Formula, Space group, System, experiment, Theory, Remark, Result
HfZrS4, "C2/m, #12", "atomically thin sheet, layer number N = 1", -, GGA-PBE, -, E_vac − E_CBM 5.27 eV
Ga2SeS, "C2/m, #12", -, -, DFT-LDA, -, average electron effective mass 0.14 m_0
WP2 (tungsten diphosphide), "Cmc21, #36", "(1 0 0) face, 9.5 Å thick", -, PW91, -, electronic density of states near the Fermi level (within about 0.2 eV) 0.583 states/eV per atom
Ni2GaAs, Pmn21, -, -, vdW-DF2, doubtful, DOS at E_F 0.407 states/eV per atom
VZn3, Pm-3m, "(111) surface, 6.5 Å film", -, GGA-PBEsol, -, mean nearest-neighbour distance 2.618 Å; film thickness measured between the outermost atomic centers 4.475 Å; minimum atomic pair distance r_min 2.589 Å
In6Se3Te2S, "Cm, #8", "atomically thin sheet, layer count 2", -, r²SCAN+D4, -, cleavage energy 0.20 J/m2
MgZn2O3, "P3m1, #156", "(11-20) face, 9.8 Å thick", -, HSEsol, -, VBM depth below vacuum 6.75 eV
SnO2, Pbca, "(010) surface, 9.7 Å film", "SnO2 (rutile, P42/mnm): electron affinity 4.5 eV (approximate, from conduction band minimum versus vacuum)", PBE+D3, -, E_vac − E_CBM 6.67 eV
TaVNbN3, "P3, #143", -, -, GGA-PBE, doubtful: it includes the strain energy of another functional's geometry, Ta2NbN3–V2NbN3 mixing energy (P-62m endmembers as reference) 12.62 meV atom⁻¹
InGaAlSb3, Imm2, "neutral Ga-on-In antisite, 30-atom cell, from the pure elements", -, GGA-PBE, doubtful: it includes the strain energy of another functional's geometry, energy of formation -0.30 eV
PtSn4, Ccce, "(001) surface, 6.4 Å film", -, rev-vdW-DF2, doubtful, electronic density of states near the Fermi level (within about 0.2 eV) 0.496 states/eV per atom
W, Im-3m, "(111) surface, 14.6 Å film", -, GGA-PBEsol, -, electronic density of states near the Fermi level (within about 0.2 eV) 0.437 states/eV per atom
Ge4SSe2Te, Pm, "neutral S-on-Se antisite (site 1 of 2), 32-atom cell", -, rVV10, -, mean radial displacement of the defect's first coordination shell (positive outward) -0.091 Å; largest atomic shift in the host crystal 0.098 Å
NbW2Mo, "Cmm2, #35", "(0 1 0) face, 6.7 Å thick", -, revPBE, doubtful: it includes the strain energy of another functional's geometry, surface energy γ 2.95 J/m2
Sr2SbVO6, Amm2, -, -, HSEsol, -, largest on-site spin moment 0.596 Bohr magnetons
SnPbSi4Ge6, "C222, #21", -, -, GFN1-xTB (tight binding), -, bulk modulus B 69 GPa
Al3N2P, "Imm2, #44", "(1 0 0) face, 10.0 Å thick", -, GGA-PBE, -, surface energy γ 1.07 J/m2
Y2Ni2Al, "Immm, #71", -, -, AM05, -, electronic density of states near the Fermi level (within about 0.2 eV) 0.725 states/eV per atom
2H-CuInO2, P63/mmc, "neutral O vacancy, 32-atom cell", -, PBE0, "doubtful: the step to a band edge, which was taken from another method's bands, may not hold here", calculated largest E_g near the Fermi energy 2.389 eV; calculated highest occupied to lowest unoccupied eigenvalue gap 2.389 eV
NaLi2Sc3N3Cl3, Cm, "(010) surface, 15.0 Å film", -, r²SCAN, -, calculated E_g^dir 3.277 eV
SnSiC2, "P3m1, #156", "Ga replacing Si (site 4 of 4), dopant: Ga, 8.33%", -, GGA-PBE, doubtful, total spin magnetic moment of the cell 0.224 Bohr magnetons; largest on-site spin moment 0.015 Bohr magnetons
GeSc2Se2Te2, "Imm2, #44", -, -, MACE-MPA-0 (machine-learned potential), -, volume per atom 27.2 Å³ per atom
WSSe, "R3m, #160", "atomically thin sheet, layer number N = 1", "WSSe (alloy, P63/mmc): optical gap 1.77 eV (1 layer, micro-photoluminescence peak)", HSEsol, -, calculated E_g^dir 2.304 eV
In2SeS, "P21/m, #11", "atomically thin sheet, layer number N = 1", -, PBE+D3(BJ), -, cleavage energy 0.47 J/m2
RuIr, "P4/mmm, #123", "(1 1 0) face, 5.7 Å thick", -, GGA-PBEsol, -, electron work function 5.24 eV
RhPt, "R-3m, #166", "(10-10) face, 6.3 Å thick", -, GGA-PBEsol, -, surface energy γ 2.39 J/m2
SnPtS2Se2, "C2/m, #12", "atomically thin sheet, layer count 3", -, r²SCAN+rVV10+SOC, -, calculated E_gap 0.65 eV
Ga4P2AsSb, "R3m, #160", "(11-20) face, 10.0 Å thick", -, MACE-MPA-0 (machine-learned potential), -, surface energy γ 0.51 J/m2
Si3CGe2, "Imm2, #44", "(1 0 0) face, 7.3 Å thick", -, GGA-PBE, -, surface energy γ 0.98 J/m2
Li2O, Fm-3m, -, "formation enthalpy -597.9 kJ/mol (cubic, 298.15 K)", PBE+D3(BJ), -, formation enthalpy -1.95 eV atom⁻¹
Pt2GeSi, "Pmma, #51", "As replacing Ge, 1 out of 8", -, GGA-PBEsol, -, electronic density of states near the Fermi level (within about 0.4 eV) 0.225 states/eV per atom
Ga2In3As5, "R3m, #160", "(11-20) face, 8.4 Å thick", -, PET-OMat-S+D3(BJ) (machine-learned potential), -, surface energy γ 0.65 J/m2